formula; symmetry; system; theory; remark; result; lab value
Mo2S3Te; P3m1; -; vdW-DF2; -; calculated smallest direct gap 0.810 eV; -
SnOS; P213; -; GGA-PBEsol; doubtful; volume 16 Å³/atom; -
Ba₂GeHgO₅; #25; -; WC; doubtful: it includes the strain energy of another functional's geometry; formation energy -1.7 eV/atom; -
Mo₅Nb₂; #69; -2% uniaxial strain along [100]; GGA-PBEsol; -; volume 16 Å³/atom; -
Ge₄Si₃Ta; #38; -; GGA-PBE; -; formation energy 0.4 eV/atom; -
HgS₂Zn; #123; -; PET-MAD-S 1.6 (machine-learned potential); -; volume 19 Å³/atom; -
MnPt2CoB2; Cm; +3.6% biaxial strain in the (001) plane, other dimensions held; GGA-PBEsol; -; "mean distance to the nearest neighbour 2.129 Å; shortest distance from B to its first shell of neighbours 1.945 Å; longest distance from B to its first shell of neighbours 1.945 Å"; -
C₃NbV₂; #164; -; GGA-PBE; -; "density 6.538 g/cm³; mean distance to the nearest neighbour 2.123 Å; lattice constant a 3.032 Å; lattice constant c 7.363 Å; mean distance from the V site to its 6 nearest neighbours 2.107 Å"; -
InLaLi₂; #225; at 2 GPa; GGA-PBEsol; -; "density of states within about 0.2 eV of the Fermi level 0.262 states/eV per atom; mean Fermi velocity 3.765 10⁵ m/s"; -
CdO₆SnTi₂; #146; -; GGA-PBEsol; -; formation energy -2.3 eV/atom; -
NbO₈Rb₃; #121; -; HSE06@PBE; -; calculated smallest direct gap 5.250 eV; -
orthorhombic ferrous disulfide; -; -; PBE0; -; calculated band gap 2.8 eV; -
cesium strontium bromide; #62; -; r2SCAN meta-GGA; -; "density 3.891 g/cm³; mean distance to the nearest neighbour 3.155 Å; lattice constant a 9.877 Å; lattice constant b 4.669 Å; lattice constant c 17.04 Å; mean distance from the Sr site to its 6 nearest neighbours 3.068 Å"; -
HgHfCO; P3m1; -; MACE-MPA-0 (machine-learned potential); -; "shear modulus (Hill average) 29.87 GPa; Young's modulus (Hill average) 82.64 GPa; elastic constant C11 170.5 GPa; elastic constant C12 100.8 GPa; elastic constant C13 87.10 GPa; elastic constant C33 174.2 GPa"; -
rutile-type calcium dichloride; -; at 6 GPa; r2SCAN meta-GGA; -; calculated band gap 5.9 eV; CaCl2 (Pnnm) at ambient pressure: band gap = 10.5 eV (single crystal, XPS and quantum yield)
K2TaNbO6; P4mm; -; GGA-PBE; -; volume 13 Å³/atom; -
BST 50/50; #99; +2.4% uniaxial strain along [100]; PET-OMAD-S (machine-learned potential); -; lowest optical phonon at the zone centre (negative if imaginary) -211.3 cm⁻¹; -
Cl₃Rb₅Se; #189; -; PBE+D3(BJ); doubtful: it includes the strain energy of another functional's geometry; formation energy -1.5 eV/atom; -
NbMoN2; P-6m2; +2% biaxial strain in the (0001) plane; GGA-PBEsol; -; calculated band gap 0.0 eV; -
CrMoO6; -; sheet, +0.5% biaxial strain in its plane; LDA+U; -; electron effective mass 0.81 m_e; -
In₄S₃Se; #164; -1% biaxial strain in the (0001) plane; r²SCAN+D3(BJ); -; "hole mass (harmonic mean over directions) 0.347 m_e; energy relative to the unstrained cell 1.714 meV/atom; mean in-plane stress, positive in tension -0.991 GPa"; -
AlAs₂Ga; #26; -; GW (G0W0 from PBE); -; calculated smallest direct gap 1.824 eV; -
manganese monotelluride; #119; -; r2SCAN meta-GGA; -; largest spin moment on one atom 4.343 μB; MnTe (NiAs type, P63/mmc): ordered moment = 5 μB (for Mn)
AlGaIn₂N₄; #82; -; PBE+D3(BJ); -; calculated smallest direct gap 0.956 eV; -
Hf₃Nb₂; #156; -; GGA-PBE; -; density of states within about 0.2 eV of the Fermi level 1.324 states/eV per atom; -
common salt; #194; started as P-62m; GGA-PBE; -; static dielectric constant 7; NaCl (halite, Fm-3m): static permittivity = 5.9 (at 1 MHz)
kieserite-type CoH₂O₅Se; -; -3% biaxial strain in the (001) plane, other dimensions held; GGA-PBE; -; "mean distance to the nearest neighbour 1.481 Å; shortest distance from H to its first shell of neighbours 1.005 Å; longest distance from H to its first shell of neighbours 1.005 Å"; -
VW3; Cmmm; +1.6% biaxial strain in the (010) plane; r²SCAN+SOC; -; calculated band gap 0.0 eV; -
19H-carborundum; -; -; r2SCAN meta-GGA; -; "lattice constant a 3.077 Å; lattice constant c 47.84 Å; density 3.225 g/cm³; mean distance to the nearest neighbour 1.884 Å; shortest distance from Si to another atom 1.883 Å"; "a = 3.073, c = 47.75 Å (α, 19-layer); SiC (alpha, wurtzite, P63mc): density = 3.21 g/cm³ (300 K)"
Fe; Fm-3m; -; GGA-PBE; doubtful; volume 10 Å³/atom; volume = 11.58 Å³/atom (diffraction)
PbBi4Te7; P-3m1; -; GFN1-xTB (tight binding); -; volume 30 Å³/atom; -
BiSe3; P4/mmm; -; GGA-PBEsol; -; bulk modulus 67 GPa; -